When Ca3Ga3TaSi2O14 (P321) is measured, the volume is 12.35 Å³/atom (diffraction).
Q: What does DFT (LDA) give for langasite-type CTGS?
A: The cell volume per atom is 11.8 Å³/atom.

In the lab, ThOSe (P4/nmm) shows a = 4.018, c = 7.02 Å (100 K, diffraction).
Task: estimate the SCAN result for thorium oxyselenide (P4/nmm, No. 129).
Answer: lattice parameter a 4.031 Å and unit-cell parameter c 7.056 Å